DFT results

1. CuGa₂Si₂As₅ (#5): HSE06 calculated band gap 1.2 eV
2. TaMoB₂ (#38): r2SCANh calculated band gap 0.0 eV
3. BaMg₅In₂Te (#139): r2SCAN+rVV10 calculated band gap 0.0 eV
4. BaNb₂WSe₆ (#189): HSE06 calculated band gap 1.6 eV
5. HgCl4 (I4/m): HSE06 calculated band gap 1.0 eV
6. Hf₂TcRh (#225): r²SCAN calculated band gap 0.0 eV
7. Pb2(BO3)F (Cm): G0W0 with spin-orbit coupling calculated band gap 5.0 eV
8. RbSnBrF₂ (#11): r2SCAN+rVV10 calculated band gap 3.5 eV
9. ordered Ba₀.₅Ca₀.₅Cl₄ (#10): HSE06 calculated band gap 3.7 eV
10. RaPbBr4 (P4/mmm): r2SCAN+rVV10 calculated band gap 2.9 eV
11. TbPd2P2 (I4/mmm): r²SCAN (remark: 4f levels left out) calculated band gap 0.0 eV
12. BiSb3O6 (Cm): rev-vdW-DF2 calculated band gap 2.8 eV
13. BaTe (#63): r2SCAN+rVV10 calculated band gap 1.6 eV
14. K₂TeSe₂ (#36): HSE06 calculated band gap 1.3 eV
15. AgLaTe₂ (#113): r²SCAN calculated band gap 1.3 eV
16. KLiBeH₄ (#173): r²SCAN calculated band gap 5.7 eV
17. AuI (P42/ncm): r2SCAN+D4 calculated band gap 1.8 eV
18. AgAl (#198): r²SCAN calculated band gap 0.0 eV
19. LuBiSe (P4/nmm): r2SCAN+rVV10 calculated band gap 0.0 eV
20. Ba₂PdTiO₆ (#225): HSE06 calculated band gap 2.2 eV
21. Bi₂CdS₃Cl₂ (#12): HSE06 calculated band gap 1.7 eV
22. tetragonal BiOCl: HSE06 calculated band gap 3.6 eV [experiment: band gap = 3.4 eV]
23. β-CuCl: HSE06 calculated band gap 2.5 eV [experiment: CuCl (F-43m): band gap = 3.5 eV (direct)]
24. SnS (#129): r2SCAN+rVV10 calculated band gap 0.8 eV [experiment: SnS (orthorhombic (GeS-type, Pnma)): band gap = 1.16 eV (single crystal, 20 K, x-polarised optical absorption)]
25. AsTeCl (#12): HSE06 calculated band gap 0.6 eV
26. GeMo2Te5 (P3m1): HSE06 with spin-orbit coupling calculated band gap 0.0 eV
27. Bi₂O₂Te (#139): rev-vdW-DF2 calculated band gap 0.0 eV
28. Ba₂GeSb₄S₁₀ (#135): r2SCAN+rVV10 calculated band gap 1.4 eV
29. AgNbS2 (R-3m): HSE06 calculated band gap 0.3 eV
30. K₂PaSbO₆ (#225): HSE06 calculated band gap 5.1 eV
31. AlPO₄ (#20): HSE06 calculated band gap 7.6 eV [experiment: AlPO4 (phase not stated): optical gap = 8.1 eV]
32. LiScTe₂ (#164): G0W0 with spin-orbit coupling calculated band gap 1.3 eV